Calculated properties

In experiments on unstrained ZnCO3 (R-3c), the highest zone-centre phonon is 1408 cm⁻¹ (powder, Raman).
Task: estimate the PBEsol result for calcite-type ZnCO3 (+0.8% (0001) biaxial strain) (remark: without LO-TO splitting).
Answer: highest Γ-point phonon frequency 1394 1/cm

Task: estimate the PET-MAD-S 1.6 (machine-learned potential) result for scandium indium aluminum nitride (Sc3InAl2N6) (space group P4mm, no. 99) (-0.8% (001) biaxial strain) (remark: without LO-TO splitting).
Answer: highest Γ-point phonon frequency 806 1/cm